Computed values

HfPtSi2 (space group Pmn21), (010) surface, 17.1 Å film by GGA-PBEsol (remark: doubtful) → electronic DOS in a window of about ±0.2 eV centered on the Fermi energy 0.394 states/eV per atom
D019 Ir3W by r²SCAN → lattice constant a 5.508 angstrom, lattice constant c 4.398 angstrom, density 21.86 g/cm³, nearest-neighbor distance averaged over all atoms 2.713 angstrom, shortest interatomic contact 2.712 angstrom [measured: a = 5.496, c = 4.39 Å (diffraction)]
AlZr6N (space group R-3), (11-20) surface plane, 4.2 Å slab by GGA-PBEsol → electronic DOS in a window of about ±0.2 eV centered on the Fermi energy 1.272 states/eV per atom
La4Pd4ZnSn3 (space group Pm) by r2SCAN+SOC → calculated VBM–CBM gap 0.00 eV
ZnPSeS2 (space group C2/m), sheet, 1 layer by HISS+SOC → calculated minimum direct band gap 3.813 eV
Zr2Hf3S8Te2 (space group Cm) by HSE12 → calculated minimum direct band gap 0.932 eV
lead carbonate (space group R32) by r²SCAN → average volume per atom 14.9 Å^3/atom [measured: PbCO3 (Pnma): volume 13.50 Å³/atom (diffraction)]
AlGa2B5N8 (space group R3m) by HSE → calculated maximum gap around the Fermi energy 3.306 eV, calculated energy gap between occupied and unoccupied states 3.306 eV
Bi2OS2 (space group C2/m), freestanding sheet, layer number N = 1 by rVV10 → electron band mass 0.65 mₑ
SnCu4Sb (space group F-43m), Mg_Sn defect, substitution level 1/4 by GGA-PBEsol → ΔE_sub -1.05 eV
CsLuTe2 (space group R-3m) by GGA-PBEsol → average volume per atom 36.6 Å^3/atom
Ca3SbBr3 (space group Pm-3m), Si_Sb defect, substitution level 1/4 by HSE (remark: doubtful) → total spin magnetic moment of the cell 0.250 μB, largest local magnetic moment (spin contribution) 0.127 μB
MnBaPF (space group P4/nmm), (100) surface plane, 3.9 Å slab by HSE (remark: doubtful: it includes the strain energy of another functional's geometry) → surface energy γ 0.80 J/m^2
ZrS2Br2 (space group P-1), sheet, 1 layer by MGGAC → E_vac − E_CBM 4.73 eV
InGaAlAs3 (space group C2), Sn substituting for As (next to 1 Al, 1 Ga and 2 In), 1 in 18 by HSE → calculated maximum gap around the Fermi energy 0.543 eV, calculated energy gap between occupied and unoccupied states 0.000 eV
Ag3RbCs2As2 (space group R-3m) by PET-MAD-S 1.6+D3(BJ) (machine-learned potential) → ΔEf -0.39 eV per atom